Simulation summary

DFT (PBEsol) gives an isolated sheet of GeSSe (remark: doubtful: the gap is so narrow that the bands may be crossed or inverted) a calculated minimum vertical band gap of 0.689 eV.

DFT (PBEsol) gives PbMg2SeTe2 [Imm2, No. 44] (ε_[010] = +1%, uniaxial) a calculated minimum vertical band gap of 1.579 eV.

In experiments on unstrained LaCuOSe (P4/nmm), the band gap is 2.82 eV. DFT-LDA predicts that LaCuOSe [P4/nmm] (-2% uniaxial strain along [100]) has a calculated minimum vertical band gap of 1.556 eV.

LDA (VWN) predicts that InAlO3 [R-3, No. 148] has a calculated minimum vertical band gap of 2.813 eV.

When La2O3 (C-form, Ia-3) is measured, the optical gap is 5.6 eV (film, onset of strong absorption, UV absorption edge). PBE0 predicts that hexagonal La2O3 [P-3m1] has a calculated minimum vertical band gap of 6.276 eV.

HSE06@PBE predicts that InAlSb2 [Pmn21] has a calculated minimum vertical band gap of 1.094 eV.

PBEsol+D3(BJ) gives a sheet of GaSe a calculated minimum vertical band gap of 2.248 eV.

GW (G0W0 from PBE) gives CdZnTe2 [P3m1, No. 156] a calculated minimum vertical band gap of 1.329 eV.

Experimentally, InTe (tetragonal TlSe-type, I4/mcm) has a band gap of 0.4 eV (77 K, scanning tunnelling spectroscopy). PBE+D3(BJ) predicts that InTe [P-6m2, No. 187] has a calculated minimum vertical band gap of 0.189 eV.

DFT (PBE) predicts that Zn6SeTe5 [P3m1, No. 156] (ε_[1-100] = -1%, uniaxial) has a calculated minimum vertical band gap of 0.735 eV.

Experiment gives unstrained TiO2 (anatase, I41/amd) a smallest direct gap of 3.5 eV. HSE06 hybrid DFT predicts that TiO2 [P3221, No. 154] (biaxial ε_∥ = +1.2%, (11-20) plane) has a calculated minimum vertical band gap of 5.089 eV.

HSE06@PBE predicts that Na2LiClBr2 [P3m1, No. 156] (biaxial ε_∥ = -1%, (0001) plane) has a calculated minimum vertical band gap of 5.378 eV.